Computed values

We ran r2SCAN-L on Sb substituting for Hg in HgTe (F-43m) (6.25% Sb) and found that its calculated largest Eg near the Fermi energy is 0.254 eV and its calculated gap between the highest occupied and lowest unoccupied levels is 0.000 eV. In experiments on undoped HgTe (F-43m), the band gap is 0 eV (a semimetal, at an unstated temperature). We ran hybrid DFT (HSE06) on a Ga_{Al}⁰ center (site 2 of 5) in GaAl₅As₃Sb₃ (No. 8) (24-atom cell, from the pure elements) (remark: doubtful: it includes the strain energy of another functional's geometry) and found that its energy of formation is 0.05 eV. We ran DFT (r2SCAN) on the (010) surface of Ag2GeTe3 (Cc) (20.0 Å film) and found that its mean NN distance is 2.641 Å, its distance between the top and bottom atomic planes of the slab is 18.77 Å and its minimum distance between any two atoms is 2.530 Å. We ran DFT (PBEsol) on Sr₂CdPAs (No. 36) and found that its average volume per atom is 27.2 Å³/atom. When RhPd₅(101) surface (No. 123) (8.0 Å film) is calculated with AM05 (remark: doubtful: it includes the strain energy of another functional's geometry), the γ_surf is 2.11 J m⁻². We ran DFT (r2SCAN) on Ag₄Te₁₁SI₄ (No. 1) (close pair) and found that its calculated largest Eg near the Fermi energy is 1.272 eV and its calculated gap between the highest occupied and lowest unoccupied levels is 1.272 eV. We ran DFT-LDA on S substituting for Se (site 1 of 2) in YCu2BiO2Se2 (P4mm) (1 in 8) and found that its calculated largest Eg near the Fermi energy is 0.287 eV and its calculated gap between the highest occupied and lowest unoccupied levels is 0.287 eV. We ran hybrid DFT (HSE06) on a Cu_{Ag} center in Y₅Rh₂Ag (No. 69) (1 in 4) and found that its substitution energy E_sub is 0.44 eV.